TaGa₄ in Im3̄m by r2SCAN → formation energy 0.0 eV per atom
SrNiSi in Pnma, (100) surface, no spin by r2SCAN → vacuum work function 3.1 eV
Y₂O₂BrCl in P4mm by r2SCAN → crystal density 4.61 g/cm3, ΔE vs. competing phases 17 meV per atom, E_coh 6.08 eV per atom
AcRuSi₃ in I4mm by r2SCAN → net magnetization 0.0 Bohr magnetons per atom
InAlS3 in C2/m by r2SCAN → net magnetization 0.0 Bohr magnetons per atom
SiO₂ with ATO topology at 341 K and 6 bar by PBE-D3(BJ) → excess energy over the quartz structure 8.5 kJ/mol per T
CaPdPtSi2 in I4mm, (103) surface by r2SCAN → specific surface energy 1.1 J m⁻²
ScZrF7 in P1 by r2SCAN → net magnetization 0.0 Bohr magnetons per atom
O3-NaScO₂ by r2SCAN → V/N 12 Å^3/atom [experiment: volume = 11.77 Å³/atom (diffraction)]
CsScTe₂ in P6₃/mmc by HSE06 → theoretical bandgap energy 1.6 eV
Li₂HfO₃ in C2/c, (1 0 1̄) surface by r2SCAN → specific surface energy 1.1 J m⁻²
1.5% tensile-strained Br/Si₃/H at a hole doping level of 16×10¹² cm⁻² by VASP (PBE, rigid bands) → Stark contribution to the band-gap shift 36 meV, gate-stack CET 1.48 nm
Ba4Y3Pb4 in P-42m by PBE → V/N 41 Å^3/atom
Ni₅Al₃Si₇ in C2, interstitial hydrogen atom by r2SCAN → E_bind (single H interstitial) -1.03 eV, V(host + one H atom) − V(host) 2.9 Å³, net cell magnetic moment change ΔM for one added H atom 0.00 μ_B
TlS in Fm3̄m, (1 1 1) surface, another cut by PBE → specific surface energy 0.1 J m⁻²
B2 HfPt in Pm3̄m by PBE → V/N 19 Å^3/atom [experiment: volume = 16.85 Å³/atom (diffraction)]
Ru(0001) with a top layer of Pt₃Sn (temp. 160 °C, pressure 10000 Pa) by RPBE → lowest swap energy with the first subsurface layer 1.20 eV, E_act for O + H 0.48 eV, barrier for the reaction of OH with atomic hydrogen 0.41 eV
10^20.21 cm⁻³ B-doped germanium grown at a temperature of 450 °C by VASP (PBEsol with hybrid band edges) → log₁₀ of the free-hole density nh in cm⁻³ 20.20, thermodynamic supersaturation 0.847 eV
iridium on rhenium on ruthenium (0001) at a temperature of 45 °C and a pressure of 100 Pa by VASP (RPBE) (remark: counted from water less hydrogen) → ΔE_O 1.52 eV
TlAl3P2Se2 in I-4m2 by rev-vdW-DF2 → net magnetization 0.0 Bohr magnetons per atom
Ba₂CuO₂At in Pmmn, (0 0 1) surface by r²SCAN+rVV10 → specific surface energy 0.2 J m⁻²
Na₂Tb₂ThCl₁₂ in P1 by r²SCAN+rVV10 → V/N 23 Å^3/atom
Ti2W4Al2C5 in P-6m2 by r2SCAN → net magnetization 0.0 Bohr magnetons per atom
CdSnF₆ in R3̄ by r2SCAN → net magnetization 0.0 Bohr magnetons per atom
Hf2CN in P4/mmm by r2SCAN → crystal density 13.22 g/cm3, E_coh 7.84 eV per atom, DOS(EF) 0.21 per eV per atom
ReMn₂Ni₃ in P4/mmm by PBE → net magnetization 0.0 Bohr magnetons per atom
Ni3VS4 in P-43m by PBE → largest local moment 0.50 μ_B, magnetization 0.17 T, absolute value of the spin polarization at EF 15 %, magnetic energy difference ΔE = E_other − EFM (lowest-energy other order) 6 meV per magnetic atom
Li₂SiO₃ in Cmc2₁ by PBEsol → formation energy -2.6 eV per atom [experiment: formation enthalpy = -1648.1 kJ/mol (298 K)]
Pd grown on Rh(100) at 418 K with a deposition rate of 0.02 ML/s by VASP (PBE) → diffusion barrier on the terrace 0.694 eV, decimal logarithm of the island density per square centimetre 12.13, share of the seed surface remaining bare after 1 ML of growth 9.40 %, atoms exchanged into the seed 0.0 %
ReOs₃B₄ in P6̄m2 by r2SCAN → crystal density 16.03 g/cm3, E_coh 7.37 eV per atom, DOS(EF) 0.257 per eV per atom
Na₂ScO₂F in P3̄m1 by r2SCAN → net magnetization 0.0 Bohr magnetons per atom
BaSeS in Cc by r²SCAN+rVV10 → V/N 31 Å^3/atom